First-principles data

| formula | space group | lab value | theory | volume per atom [A^3/atom] |
|---|---|---|---|---|
| In$_{4}$NP$_{2}$As | P$\bar{4}$m2, tetragonal | - | PET-OMat-S (machine-learned potential) | 24.1 |
| Hf2N | I41/amd | - | hybrid DFT (HSE06) | 15.6 |
| cadmium oxide | R3m, rhombohedral | CdO (Fm-3m): volume 12.94 Å³/atom (diffraction) | PET-OMAD-S (machine-learned potential) | 16.2 |
| CdSnS$_{2}$ | P4/mmm, tetragonal | - | rev-vdW-DF2 | 23.1 |
| W$_{3}$Ru | Immm, orthorhombic | - | r2SCAN+SOC | 15.4 |
| Ni3Cu2Ge | Cmmm | - | DFT-PBEsol | 11.1 |
| KScSe$_{2}$ | P$\bar{3}$m1, trigonal | - | PET-OMAD-S (machine-learned potential) | 25.6 |
| Hf$_{2}$RuN$_{3}$ | Immm, orthorhombic | - | HSE03+SOC | 11.1 |